r2SCAN predicts that scandium titanium oxide (ScTi2O) [P4/nmm] has a site magnetic moment (max.) of 0.82 μ_B, a magnetization of 0.00 T, an absolute value of the spin polarization at E_F of 0.00 % and an energetic preference for ferromagnetism over the lowest-lying alternative ordering of -30 meV per magnetic atom. r2SCAN gives calcium aluminum germanide (Ca3AlGe2) [Pnma] (remark: the magnetic order is undecided) a site magnetic moment (max.) of 0.03 μ_B, a magnetization of 0.03 T and an absolute value of the spin polarization at E_F of 7 %. r2SCAN gives Co2B [Fddd] a site magnetic moment (max.) of 1.47 μ_B, a magnetization of 1.24 T, an absolute value of the spin polarization at E_F of 59 % and an energetic preference for ferromagnetism over the lowest-lying alternative ordering of 61 meV per magnetic atom. In the lab, Co2B (I4/mcm) shows a net moment of 0.54 μB/atom (at a low temperature, by magnetometry, on a single crystal). In the lab, Co2B (tetragonal CuAl2-type, I4/mcm) shows an ordered moment of 0.8 μB (for Co). r²SCAN+U gives cobalt aluminum oxide (CoAl2O4) [Fd-3m] a site magnetic moment (max.) of 2.50 μ_B, a magnetization of 0.00 T and an energetic preference for ferromagnetism over the lowest-lying alternative ordering of -11 meV per magnetic atom. Experimentally, it has an ordered moment of 1.9 μB (spinel, for Co, collinear, along [001]).